DFT results

| compound | symmetry | case | measured | theory | result |
|---|---|---|---|---|---|
| Hf2Ge2TeSe | P4mm | - | - | r²SCAN+rVV10 | ΔE_f -0.91 eV/atom |
| Be8Ge8BiP15 | P1, #1 | - | - | r²SCANh | computed VBM–CBM gap 1.07 eV |
| CdBe3Se4 | P21 | (001) surface | - | r²SCAN+rVV10 | surface energy σ 0.57 J m-2 |
| Ba3Ca4H12Cl2 (21-30) surface | P-6, #174 | - | - | DFT (r2SCAN) | surface energy σ 0.51 J m-2 |
| Y2MnIrO6 | P21/c, #14 | - | - | hybrid DFT (HSE06) | cell volume per atom 11.3 Å³/atom |
| Ba2CuO3 | Immm | - | - | r²SCAN+rVV10 | computed direct band gap 1.02 eV |
| CsSeS | P-1, #2 | - | - | r²SCAN+rVV10 | cell volume per atom 35.2 Å³/atom |
| Zr2Sn (011) surface | Pnma, #62 | - | - | DFT (r2SCAN) | work function 4.11 eV |
| NiPd2Te4 | P3m1, #156 | - | - | vdW-DF-cx | density ρ 8.56 g cm⁻³; ΔE vs. competing phases 25 meV atom⁻¹; DOS at the Fermi level 0.53 per eV per atom |
| Bi2RhIrSe2 | P21, #4 | - | - | r²SCAN+rVV10 | rigidity modulus 71 GPa; Young's modulus E 180 GPa |
| B2 FeRh | Pm-3m | neutral Rh vacancy | - | DFT (r2SCAN) | net magnetic moment of the vacancy supercell relative to the pristine supercell -1.28 μB |
| CaSe | P63/mmc | (10-13) surface | - | DFT (r2SCAN) | surface energy σ 0.74 J m-2 |
| Sc3Al2N2 | I4/mmm | - | - | DFT (r2SCAN) | density ρ 3.60 g cm⁻³; ΔE vs. competing phases 107 meV atom⁻¹; crystal binding energy relative to isolated atoms 5.49 eV/atom; DOS at the Fermi level 0.20 per eV per atom |
| SrMnSiO5 | C2/c, #15 | - | - | DFT (r2SCAN) | ΔE_f -2.76 eV/atom |
| LuBiSc2(BO3)4 | P1, #1 | - | - | hybrid DFT (HSE06) | computed direct band gap 5.46 eV; computed band gap including spin-orbit coupling 4.48 eV |
| Zn3Al2Sn3N8 | Pc, #7 | - | - | r²SCAN+rVV10 | rigidity modulus 81 GPa; Young's modulus E 209 GPa |
| Co3NiPt4 (113) surface | P4mm, #99 | - | - | DFT (r2SCAN) | surface energy σ 2.12 J m-2 |
| La5Si4 | P6/mmm, #191 | - | - | DFT (r2SCAN) | incompressibility 63 GPa |
| Cs2Ge2Se5 | I-42m, #121 | - | - | r²SCAN+rVV10, without spin-orbit coupling, averaged at 300 K, over all directions | average hole effective mass 1.14 m₀ |
| MnPdGe | Ima2 | - | - | DFT (r2SCAN) | ΔE_f -0.40 eV/atom |
| Sc5Hf6N12 | P-3m1, #164 | - | - | DFT (r2SCAN) | ΔE_f -1.98 eV/atom |
| KNa(HNO3)4(NO3)2 | P1 | - | - | r²SCAN+D3 | ΔE_f -0.66 eV/atom |
| RbNb3Mo2O14 | R-3m, #166 | - | - | hybrid DFT (HSE06) | ΔE_f -2.42 eV/atom |
| Na21Sr2O(CN2)11(NH2) | P1, #1 | - | - | r²SCAN+rVV10 | density ρ 2.42 g cm⁻³; ΔE vs. competing phases 34 meV atom⁻¹; crystal binding energy relative to isolated atoms 4.51 eV/atom |
| VNiPt2 | I4/mmm, #139 | neutral platinum-site vacancy, Pt-rich | - | DFT (r2SCAN) | formation energy 2.57 eV |
| PbMgCl6 | P-31c, #163 | - | - | DFT (r2SCAN) | cell volume per atom 27.6 Å³/atom |
| Cu2CdSiSe2S2 | C2 | - | - | hybrid DFT (HSE06) | computed VBM–CBM gap 1.90 eV |
| Al2BiAs | I-42d, #122 | - | - | HSE06 with spin-orbit coupling where it matters, at 300 K | hole density-of-states effective mass (HSE06) 0.38 m₀ |
| Heusler Co2FeSi | - | - | formation enthalpy = -0.398 eV/atom (powder, 298 K, high-temperature direct synthesis calorimetry) | DFT (r2SCAN) | ΔE_f -0.42 eV/atom |
| ZrSn2O6 | P42/mnm, #136 | - | - | hybrid DFT (HSE06) | cell volume per atom 12.3 Å³/atom |
| Cd6Te5S | P31m | (10-10) surface | - | r²SCAN+rVV10 | ionization potential 5.68 eV |
| Hf3Ta2Si3N (11-20) surface | P63/mcm, #193 | - | - | DFT (r2SCAN) | work function 4.49 eV |